Simulation summary

Compound; expt.; Theory; Volume [Å3/atom]
cubic perovskite NiCaH3; volume = 8.96 Å³/atom (diffraction); r2SCAN; 9